Simulation summary

- HfTe2 [P-3m1]: r²SCAN+rVV10 (remark: without LO-TO splitting) highest Γ-point phonon frequency 181 cm⁻¹
- Ge3SiO8 [C2], +1% biaxial strain in the (001) plane: HSE06@PBE theoretical Eg^dir 5.754 eV
- TaMoN2 [P4/mmm]: DFT (PBE) theoretical Eg 0.00 eV
- AgTe3 [Im-3m]: DFT (PBE) (remark: without LO-TO splitting) highest Γ-point phonon frequency 121 cm⁻¹
- B3As2Sb [Cm]: PBE+D2 (remark: doubtful: it includes the strain energy of another functional's geometry) enthalpy of formation 0.18 eV atom⁻¹
- CsCl-type CuZr: MS2 (remark: doubtful: it includes the strain energy of another functional's geometry) enthalpy of formation -0.13 eV atom⁻¹
- PbRu2NbO6 [P4/mmm, No. 123]: HSE06 hybrid DFT theoretical Eg 0.00 eV
- MnFeB2 [P21/m], +1% biaxial strain in the (001) plane, other dimensions held: DFT (PBEsol) magnetic moment per atom 0.78 Bohr magnetons per atom; vs lab value: unstrained MnFeB2 (alloy, Pnma): saturation moment per atom 0.6816 μB (magnetometry)
- In5GaBi6 [P-4m2, No. 115], (100) in-plane biaxial strain of +1.5%: PET-OMAD-S (machine-learned potential) volume 28.7 Å³ per atom
- TiO2 [P3121], +1% biaxial strain in the (0001) plane: GFN1-xTB (tight binding) volume 17.2 Å³ per atom; vs lab value: unstrained TiO2 (P42/mnm): volume 10.38 Å³/atom (diffraction)
- perovskite-type ErRh3C: DFT (PBEsol) (remark: without LO-TO splitting) highest Γ-point phonon frequency 384 cm⁻¹
- MgZnSn2O6 [R3]: DFT (PBEsol) electron effective mass 0.24 mₑ
- MgAg2SiS4 [I-4, No. 82]: PBE+D3(BJ) theoretical Eg^dir 2.012 eV
- Fe6Co5Ni [Pmmm, No. 47]: DFT (PBEsol) magnetic moment per atom 2.15 Bohr magnetons per atom
- CdSe [Fm-3m]: DFT (PBE) (remark: doubtful: it includes the strain energy of another functional's geometry) relative energy vs. the wurtzite polymorph 147.2 meV/atom
- SbNbTe4, sheet, +3% uniaxial strain in its plane, at right angles to a shortest lattice vector, other dimensions held: DFT-LDA electronic density of states near the Fermi level (within about 0.2 eV) 0.666 states/eV per atom
- Co2Cu [P-3m1, No. 164], (0001) in-plane biaxial strain of +2%: DFT (PBE) electronic density of states near the Fermi level (within about 0.2 eV) 0.714 states/eV per atom, mean Fermi velocity ⟨vF⟩ 3.802 10⁵ m/s, spin polarization P close to the Fermi level -54.07 %, largest local magnetic moment (spin contribution) 1.630 μ_B
- Mg3ZnO4 [Cmmm, No. 65], (001) in-plane biaxial strain of -1%: DFT (PBEsol) maximum distance from Mg to its first-shell neighbors 2.109 Å, out-of-plane strain normal to (001) 0.560 %
- Mg2Cd2HgSe5 [P3m1, No. 156], (11-20) in-plane biaxial strain of +1.5%: MACE-MPA-0 (machine-learned potential) volume 29.6 Å³ per atom
- InAlPSb [Pmm2]: PET-OMAD-S (machine-learned potential) enthalpy of formation -0.18 eV atom⁻¹
- SnPSe3 [P21/c]: MACE-MPA-0 (machine-learned potential) enthalpy of formation -0.27 eV atom⁻¹
- SnGeO4 [Cmmm, No. 65], uniaxially strained by -3% along [001]: rigid-ion Morse (force field) (remark: without LO-TO splitting) highest Γ-point phonon frequency 926 cm⁻¹
- MgGeO3 ilmenite: PET-MAD-S 1.6 (machine-learned potential) volume 9.7 Å³ per atom; vs lab value: volume 9.67 Å³/atom (diffraction)
- Sc3In2AlN6 [C2/m], +1.5% biaxial strain in the (001) plane: DFT (PBE) electron effective mass 0.59 mₑ